Calculated properties

| Compound | Symmetry | System | Theory | V/N [Å3/atom] | measured |
|---|---|---|---|---|---|
| Au₂HgSiSe₂Te₂ | Fmm2, no. 42 | - | GGA-PBEsol | 27.6 | - |
| W₂N | R-3m, no. 166 | external pressure of 8 GPa | r²SCAN | 11.8 | - |
| Mg₄SnZnO₆ | P-3m1, no. 164 | - | HSE | 10.3 | - |
| Lu₂Zr₂O₇ | C2/m, no. 12 | - | PET-MAD-S 1.6 (machine-learned potential) | 15.7 | - |
| BaPdAgZn | R3m, no. 160 | - | WC | 24.0 | - |
| ZrTi₄VN₆ | R3, no. 146 | - | HSE | 9.6 | - |
| Mg₅CdS₂Se₂Te₂ | P1, no. 1 | - | LDA | 27.0 | - |
| NiAg₃ | Pm-3m, no. 221 | - | r²SCAN | 15.5 | - |
| AgBr | F-43m, no. 216 | - | PET-OMat-S (machine-learned potential) | 31.4 | AgBr (Fm-3m): volume = 24.04 Å³/atom (diffraction) |
| TiCoAg | I4mm | - | PET-OMat-S (machine-learned potential) | 14.8 | - |
| NaLi2PBr6 | R-3 | - | HSE | 26.7 | - |
| C15 LaNi₂ | Fd-3m, no. 227 | - | r²SCAN | 16.3 | volume = 16.80 Å³/atom (diffraction) |